Formula	Symmetry	System	measured	Method	Remark	Result
Ba<sub>5</sub>P<sub>2</sub>OSe	P4/mmm, tetragonal	-	-	DFT (PBEsol)	-	elastic stiffness coefficient c<sub>13</sub> 21.34 GPa; elastic stiffness coefficient c<sub>33</sub> 80.12 GPa; elastic stiffness coefficient c<sub>44</sub> 18.53 GPa; isotropic Poisson ratio (VRH) 0.267; longitudinal wave speed c<sub>L</sub> in a polycrystal 3.896 km s⁻¹; aggregate shear-wave velocity V<sub>S</sub> 2.196 km s⁻¹
As<sub>4</sub>GeS<sub>8</sub>	F-43m, cubic	at p = 4.5 GPa	-	DFT (LDA)	-	V/N 20 Å3/atom
AgTi<sub>7</sub>	Fm-3m, cubic	-	-	vdW-DF	-	near-Fermi-level density of states (DOS, window half-width ≈ 0.2 eV) 1.956 states/eV per atom
Zr<sub>12</sub>AlGaO<sub>2</sub>	R-3, rhombohedral	(0001) in-plane biaxial strain of +1.5%	-	DFT (r2SCAN)	-	lattice parameter a 8.603 angstrom; cell length c 15.08 angstrom; calculated density 6.305 g cm⁻³; mean NN distance 2.386 angstrom; minimum distance from O to its nearest neighbors 2.283 angstrom; longest O bond length in the first coordination shell 2.286 angstrom
sulphur trioxide	P-42<sub>1</sub>c, tetragonal	at p = 2 GPa	-	r2SCAN+D3(BJ)	-	calculated VBM–CBM gap 6.3 eV
Li<sub>2</sub>Ge<sub>4</sub>O<sub>9</sub>	Pca2<sub>1</sub>, orthorhombic	-	volume 11.36 Å³/atom (150 K, diffraction)	SevenNet-0 (machine-learned potential)	-	V/N 12 Å3/atom
ZrTi<sub>2</sub>NbN<sub>4</sub>	R3m, rhombohedral	-	-	SevenNet-0 (machine-learned potential)	-	formation energy from the elements -1.5 eV/atom
Zr<sub>2</sub>BC	Cmcm, orthorhombic	-	-	MS1	-	V/N 13 Å3/atom
Sc<sub>4</sub>PtNi<sub>2</sub>Sn	R-3m, rhombohedral	-	-	hybrid DFT (HSE06)	-	near-Fermi-level density of states (DOS, window half-width ≈ 0.2 eV) 0.507 states/eV per atom
HfSi<sub>4</sub>C<sub>4</sub>Sn	Cm, monoclinic	-	-	DFT (PBEsol)	-	⟨d⟩ from the Hf site to its 4 NNs 2.588 angstrom
VFeCoGa	F-43m, cubic	-	-	DFT (r2SCAN)	doubtful	V/N 12 Å3/atom
LiIn5S4Se4	P-42m	+2% uniaxial strain along [110], other dimensions held	-	DFT (r2SCAN)	-	electron band mass 0.19 mₑ
Co2IrAl4	R-3m	-	-	DFT (PBEsol)	-	elastic stiffness coefficient c<sub>33</sub> 301.8 GPa; elastic stiffness coefficient c<sub>44</sub> 81.48 GPa; isotropic Poisson ratio (VRH) 0.260; longitudinal wave speed c<sub>L</sub> in a polycrystal 6.276 km s⁻¹; aggregate shear-wave velocity V<sub>S</sub> 3.574 km s⁻¹; Debye characteristic temperature from elastic data 499.0 K
Ti<sub>7</sub>Te	Fm-3m, cubic	at p = 3 GPa	-	BEEF-vdW	-	V/N 17 Å3/atom
SrCaZnP<sub>2</sub>	Cmc2<sub>1</sub>, orthorhombic	-	-	HLE17	-	directional harmonic mean hole mass ⟨1/m<sub>h</sub>*⟩⁻¹ 0.456 mₑ
TiGaBr<sub>6</sub>	R-3, rhombohedral	-	-	PBEsol+DMFT	-	largest screened d-shell local moment in the paramagnetic phase 0.339 μ_B; maximum short-time (τ = 0) d-shell moment 1.449 μ_B; mass enhancement m*/m 1.317
Li<sub>4</sub>MgP<sub>2</sub>	R-3m, rhombohedral	-	-	MACE-MPA-0 (machine-learned potential)	-	elastic stiffness coefficient c<sub>44</sub> 4.56 GPa; isotropic Poisson ratio (VRH) 0.314
In5AlP3Sb3	Amm2	-	-	DFT (PBEsol)	-	V/N 24 Å3/atom
stannite-type Cu<sub>2</sub>CdSiTe<sub>4</sub>	-	(110) in-plane biaxial strain of +1.2%	-	hybrid DFT (HSE06)	-	strain perpendicular to the (110) plane -1.087 %
Ba2PtNiO6	Fm-3m	-	-	PET-OMat-S (machine-learned potential)	-	V/N 14 Å3/atom
iron thioindate	I-4, tetragonal	(110) in-plane biaxial strain of -1.5%, no out-of-plane cell relaxation	-	hybrid DFT (HSE06)	-	net magnetization 0.6 μ_B/atom
AlGeNO<sub>2</sub>	Imma, orthorhombic	-	-	DFT (PBEsol)	-	V/N 9 Å3/atom
monoclinic SrMg3PbN4	Cm	+3% [001] uniaxial strain	-	DFT (LDA)	-	calculated VBM–CBM gap 0.4 eV
MnPd<sub>3</sub>PtNi<sub>3</sub>	P-4m2, tetragonal	-	-	DFT (LDA)	doubtful	calculated VBM–CBM gap 0.0 eV